{"compound": "defect chalcopyrite CdGa2Se4", "space_group": "I-4", "system": "-1% biaxial strain in the (001) plane", "method": "SevenNet-l3i5 (machine-learned potential)", "total energy per atom referenced to zero strain [meV/atom]": 0.611, "average in-plane normal stress (+ tensile, − compressive) [GPa]": -0.363}
{"compound": "W2RuIrO8", "space_group": "Cmm2", "method": "PW91", "theoretical energy band gap [eV]": 0.00}
{"compound": "Mg3GaP", "space_group": "Pm-3m", "method": "DFT (PBEsol)", "Poisson's ratio (Voigt–Reuss–Hill average)": 0.304, "polycrystalline P-wave velocity [km s⁻¹]": 5.331, "speed of sound (shear waves, polycrystal) [km s⁻¹]": 2.829, "elastic-constant Debye temperature TD [K]": 332.5}
{"compound": "stishovite (SiO2)", "space_group": "P42/mnm", "method": "LAK", "cell volume per atom [Å³ per atom]": 7.9, "lab value": "volume 7.79 Å³/atom (diffraction)"}
{"compound": "C15 Zn2Zr", "method": "DFT (PBEsol)", "bulk modulus [GPa]": 118}
{"compound": "BaK3Se2Cl", "space_group": "P4/mmm", "method": "PET-OMat-S (machine-learned potential)", "bulk modulus [GPa]": 18}
{"compound": "TiHfSn2O6", "space_group": "Fm-3m", "system": "constrained to the Pb2HfTiO6 lattice", "method": "DFT (LDA)", "hole effective mass mh* harmonically averaged over directions [mₑ]": 0.357}
{"compound": "AlInO3", "space_group": "R3c", "method": "SevenNet-0 (machine-learned potential)", "Hill shear modulus [GPa]": 81.37, "Young's modulus (Voigt–Reuss–Hill average) [GPa]": 209.0, "C11 [GPa]": 325.5, "C12 [GPa]": 140.5, "C13 [GPa]": 86.83, "C33 [GPa]": 218.6}
{"compound": "3C-GeC", "system": "biaxial ε∥ = -0.75%, (110) plane", "method": "DFT (LDA)", "cell volume per atom [Å³ per atom]": 11.6}
{"compound": "Ga4TeSeS2", "system": "free-standing 2D crystal", "method": "DFT (r2SCAN)", "remark": "doubtful", "EA [eV]": 3.97}
{"compound": "Ca2TiReO6", "space_group": "Fm-3m", "method": "LDA (VWN)", "theoretical energy band gap [eV]": 0.00}
{"compound": "MoTa2HfC4", "space_group": "R3m", "method": "PET-MAD-S 1.6 (machine-learned potential)", "cell volume per atom [Å³ per atom]": 11.2}